Calculated properties

CsSnI2Br (P4/mmm), P4/mmm order; MACE-MPA-0 (machine-learned potential); V/N 46.7 Å³/atom
epsilon-SnAg₃ (Pmmn, No. 59), -1.6% uniaxial strain parallel to [001]; GGA-PBE; V/N 19.4 Å³/atom; vs measured: unstrained SnAg3 (Pmmn): volume 18.49 Å³/atom (diffraction)